Simulation summary

formula	space group	system	method	result	measured
Nb2Pt	I4/mcm	+1.6% biaxial strain in the (001) plane	r²SCAN	lattice constant a 6.493 Å; lattice constant c 5.158 Å; density 11.63 g/cm³; mean distance to the nearest neighbour 2.712 Å; shortest distance from Nb to its first shell of neighbours 2.778 Å; longest distance from Nb to its first shell of neighbours 2.822 Å	-
MgRh2NiC	P4/mmm	-	vdW-DF-cx	calculated band gap 0.00 eV	-
ordered Ba0.5Sr0.5Au2	C2/m	-	HISS	calculated band gap 0.00 eV	-
TaAs	I41md	-	r²SCAN	lattice constant a 3.438 Å; lattice constant c 11.74 Å; density 12.24 g/cm³; mean distance to the nearest neighbour 2.611 Å; shortest distance from Ta to its first shell of neighbours 2.611 Å; longest distance from Ta to its first shell of neighbours 2.618 Å	a = 3.431, c = 11.625 Å